monoclinic Ba2BiO6Ta, under uniaxial strain of -3% in the [010] direction
functional: LDA
computed smallest direct gap: 2.247 eV
experiment: Ba2BiO6Ta (R-3): band gap = 3.2 eV (film, 40 nm, optical absorption)

BiO6Sr2Ta (space group Fm-3m, No. 225), using the Ba2BiTaO6 cell parameters
functional: MGGAC
computed smallest direct gap: 2.731 eV

B2BaO4 (space group R3c, No. 161), under uniaxial strain of +2% in the [0001] direction
functional: M11
computed smallest direct gap: 11.66 eV

AlGaO3 (space group C2/c, No. 15), +0.8% biaxial strain parallel to (001)
functional: DD-r²SCANH
computed smallest direct gap: 6.434 eV
experiment: AlGaO3 (alloy, R-3c): band gap = 6.45 eV (film, XPS energy-loss onset)

hexagonal SeZn, under uniaxial strain of -0.75% in the [1-100] direction
functional: HSE
computed smallest direct gap: 2.357 eV
hole mass (harmonic mean over directions): 0.356 m_e
energy relative to the unstrained cell: 0.316 meV/atom
uniaxial stress, positive in tension: -0.579 GPa
experiment: unstrained SeZn (phase not stated): hole mass = 0.6 m_e (300 K, zincblende and wurtzite not distinguished); unstrained SeZn (wurtzite, P63mc): band gap = 2.8 eV (0 K, direct)

C8H14O4 (space group P1), +0.5% biaxial strain in the (010) plane
functional: LDA
computed smallest direct gap: 5.023 eV

Na2SiSe3 (space group Cmc21), +1% biaxial strain in the (001) plane, other dimensions held
functional: LDA
computed smallest direct gap: 2.297 eV

C8H8O2Te2 (space group P-1)
functional: HSE06+D3
computed smallest direct gap: 1.284 eV